{"compound": "YMnGe", "system": "(001) film, about 14 Å thick (on the ordered crystal's own axes)", "method": "GGA-PBEsol", "unit-cell parameter a [Å]": 3.924, "nearest-neighbor distance averaged over all atoms [Å]": 2.613, "thickness d from the bottommost to the topmost atom [Å]": 11.69}
{"compound": "tetragonal PdS", "system": "Au replacing Pd (site 2 of 3), 1-in-16 replacement", "method": "r²SCAN", "unit-cell parameter a [Å]": 6.498, "length of lattice vector c [Å]": 6.647, "average bond length at the dopant site (4 nearest neighbors) [Å]": 2.422, "atomic volume change ΔΩ/Ω0 [%]": 0.901}
{"compound": "Sc4Rh7Ge6", "space_group": "Im-3m, #229", "system": "Si replacing Ge, 1-in-12 replacement", "method": "r²SCAN", "unit-cell parameter a [Å]": 8.113, "average bond length at the dopant site (5 nearest neighbors) [Å]": 2.465, "atomic volume change ΔΩ/Ω0 [%]": -0.358}
{"compound": "Ag2InSe2S", "space_group": "Cc, #9", "system": "Cd replacing In, 1-in-6 replacement", "method": "r²SCAN", "unit-cell parameter a [Å]": 7.232, "cell length b [Å]": 12.63, "length of lattice vector c [Å]": 7.185, "average bond length at the dopant site (4 nearest neighbors) [Å]": 2.613, "atomic volume change ΔΩ/Ω0 [%]": -0.292}
{"compound": "U2CrN3", "space_group": "Immm", "method": "GGA-PBEsol", "unit-cell parameter a [Å]": 3.242, "cell length b [Å]": 3.678, "length of lattice vector c [Å]": 12.14, "measured": "a = 3.308 Å (X-ray powder diffraction, on the paper's own axes)"}
{"compound": "wolframite-type MgMoO4", "system": "Ru replacing Mg, 1-in-4 replacement", "method": "HSE", "unit-cell parameter a [Å]": 4.673, "cell length b [Å]": 5.698, "length of lattice vector c [Å]": 4.876, "average bond length at the dopant site (6 nearest neighbors) [Å]": 2.063, "atomic volume change ΔΩ/Ω0 [%]": -0.305}
{"compound": "U2CuAuSn2", "space_group": "P-6m2, #187", "method": "GGA-PBEsol", "unit-cell parameter a [Å]": 4.917, "length of lattice vector c [Å]": 5.775}
{"compound": "ordered ZnSe0.25Te0.75", "space_group": "P-43m, #215", "system": "As replacing Se, 1-in-4 replacement", "method": "r²SCAN", "unit-cell parameter a [Å]": 5.996, "average bond length at the dopant site (4 nearest neighbors) [Å]": 2.410, "atomic volume change ΔΩ/Ω0 [%]": -0.406}
{"compound": "CsCl-type CoAl", "system": "Ni replacing Co, 1-in-16 replacement", "method": "r²SCAN", "unit-cell parameter a [Å]": 2.826, "average bond length at the dopant site (8 nearest neighbors) [Å]": 2.460, "atomic volume change ΔΩ/Ω0 [%]": 0.312}
{"compound": "VNi6Si", "space_group": "P4/mmm", "method": "r²SCAN", "unit-cell parameter a [Å]": 3.498, "length of lattice vector c [Å]": 6.954}
{"compound": "Be2SnGeAs4", "space_group": "I-4, #82", "system": "Si replacing Ge, 1-in-4 replacement", "method": "r²SCAN", "unit-cell parameter a [Å]": 5.506, "length of lattice vector c [Å]": 11.03, "average bond length at the dopant site (4 nearest neighbors) [Å]": 2.388, "atomic volume change ΔΩ/Ω0 [%]": -0.552}
{"compound": "MgGeP2", "space_group": "I-42d", "system": "Hf substituting for Mg, 1 in 8", "method": "r²SCAN", "unit-cell parameter a [Å]": 5.761, "length of lattice vector c [Å]": 10.71, "average bond length at the dopant site (4 nearest neighbors) [Å]": 2.515, "atomic volume change ΔΩ/Ω0 [%]": 0.767}
{"compound": "PuOsB4", "space_group": "Cmmm, #65", "method": "GGA-PBEsol", "remark": "not the ground state", "unit-cell parameter a [Å]": 7.327, "cell length b [Å]": 9.386, "length of lattice vector c [Å]": 3.490}
{"compound": "MnGa4", "space_group": "Im-3m, #229", "method": "GGA-PBEsol", "unit-cell parameter a [Å]": 5.517, "measured": "a = 5.596 Å (cubic PtHg4 type, 300 K, powder X-ray diffraction)"}
{"compound": "BeCdSi2As4", "space_group": "I-4, #82", "system": "Al replacing Cd, 1-in-4 replacement", "method": "r²SCAN", "unit-cell parameter a [Å]": 5.590, "length of lattice vector c [Å]": 10.83, "average bond length at the dopant site (4 nearest neighbors) [Å]": 2.471, "atomic volume change ΔΩ/Ω0 [%]": -1.035}
{"compound": "La6CoSn2", "space_group": "P-62m, #189", "method": "GGA-PBEsol", "unit-cell parameter a [Å]": 8.367, "length of lattice vector c [Å]": 4.308, "ρ [g/cm3]": 7.182, "nearest-neighbor distance averaged over all atoms [Å]": 3.114, "mean interatomic distance between lanthanum and its 2 nearest neighbouring atoms [Å]": 3.089}
{"compound": "beta-B3Si", "system": "S replacing Si (site 2 of 2), 1-in-8 replacement", "method": "HSE", "unit-cell parameter a [Å]": 8.588, "cell length b [Å]": 12.38, "length of lattice vector c [Å]": 6.141, "average bond length at the dopant site (2 nearest neighbors) [Å]": 1.905, "atomic volume change ΔΩ/Ω0 [%]": 0.838}
{"compound": "W4Mo2C3", "space_group": "Cm", "method": "r²SCAN", "unit-cell parameter a [Å]": 5.230, "cell length b [Å]": 9.039, "length of lattice vector c [Å]": 4.744, "ρ [g/cm3]": 14.27, "nearest-neighbor distance averaged over all atoms [Å]": 2.100, "conventional unit-cell parameter β [deg]": 90.08}
{"compound": "FePd3", "space_group": "I4/mmm", "method": "r²SCAN", "unit-cell parameter a [Å]": 3.872, "length of lattice vector c [Å]": 15.35}
{"compound": "CaMgAu2", "system": "(10-10)-oriented film, roughly 9 angstroms thick, using the ordered phase's crystallographic axes", "method": "GGA-PBEsol", "unit-cell parameter a [Å]": 4.657, "cell length b [Å]": 13.56, "nearest-neighbor distance averaged over all atoms [Å]": 2.773, "thickness d from the bottommost to the topmost atom [Å]": 7.910}
{"compound": "cubic Hf3N4", "system": "W replacing Hf, 1-in-12 replacement", "method": "r²SCAN", "unit-cell parameter a [Å]": 6.678, "average bond length at the dopant site (8 nearest neighbors) [Å]": 2.277, "atomic volume change ΔΩ/Ω0 [%]": -1.294}
{"compound": "Cd6S4SeTe", "space_group": "P3m1, #156", "method": "r²SCAN", "unit-cell parameter a [Å]": 4.269, "length of lattice vector c [Å]": 20.89}
{"compound": "Sc2PAs", "space_group": "P4/mmm", "system": "Se substituting for As, 1 in 8", "method": "r²SCAN", "unit-cell parameter a [Å]": 3.816, "length of lattice vector c [Å]": 5.397, "average bond length at the dopant site (6 nearest neighbors) [Å]": 2.737, "atomic volume change ΔΩ/Ω0 [%]": -0.112}
{"compound": "chalcopyrite ZnSiAs2", "space_group": "I-42d, #122", "system": "Hf replacing Zn, 10% Hf substitution", "method": "r²SCAN", "unit-cell parameter a [Å]": 5.641, "length of lattice vector c [Å]": 10.96, "average bond length at the dopant site (4 nearest neighbors) [Å]": 2.577, "atomic volume change ΔΩ/Ω0 [%]": 1.527}
{"compound": "In7GaSe6S2", "space_group": "P3m1, #156", "method": "r2SCAN+D3(BJ)", "unit-cell parameter a [Å]": 3.948, "length of lattice vector c [Å]": 33.42}
{"compound": "VGa3", "space_group": "I4/mmm, #139", "system": "Al replacing Ga (site 2 of 2), 1-in-27 replacement", "method": "r²SCAN", "unit-cell parameter a [Å]": 3.699, "length of lattice vector c [Å]": 8.405, "average bond length at the dopant site (12 nearest neighbors) [Å]": 2.731, "atomic volume change ΔΩ/Ω0 [%]": -0.029}
{"compound": "Cd2Hg3Zn3S8", "space_group": "P-4", "system": "Mg substituting for Zn (site 1 of 2), 1 in 6", "method": "r²SCAN", "unit-cell parameter a [Å]": 5.734, "length of lattice vector c [Å]": 11.40, "average bond length at the dopant site (4 nearest neighbors) [Å]": 2.435, "atomic volume change ΔΩ/Ω0 [%]": 0.925}
{"compound": "In6PAs4Sb", "space_group": "P3m1, #156", "method": "r²SCAN", "unit-cell parameter a [Å]": 4.348, "length of lattice vector c [Å]": 21.34}
{"compound": "PbSnS2", "space_group": "P21/c, #14", "system": "Al replacing Pb, 1-in-8 replacement", "method": "r2SCAN+rVV10", "unit-cell parameter a [Å]": 5.930, "cell length b [Å]": 11.55, "length of lattice vector c [Å]": 5.919, "average bond length at the dopant site (6 nearest neighbors) [Å]": 2.732, "atomic volume change ΔΩ/Ω0 [%]": -0.478}
{"compound": "OsHBr6", "space_group": "C2/m, #12", "method": "HSE06+D3", "unit-cell parameter a [Å]": 6.871, "cell length b [Å]": 11.64, "length of lattice vector c [Å]": 6.507, "ρ [g/cm3]": 4.650, "nearest-neighbor distance averaged over all atoms [Å]": 2.152, "conventional unit-cell parameter β [deg]": 113.0}
{"compound": "Sc3In2Ga2N7", "space_group": "R3m, #160", "method": "r²SCAN", "unit-cell parameter a [Å]": 3.180, "length of lattice vector c [Å]": 53.51}
{"compound": "BeHgS2", "space_group": "Pna21, #33", "method": "HSE", "unit-cell parameter a [Å]": 6.448, "cell length b [Å]": 7.628, "length of lattice vector c [Å]": 6.230, "ρ [g/cm3]": 5.933, "nearest-neighbor distance averaged over all atoms [Å]": 2.216, "smallest interatomic separation [Å]": 2.103}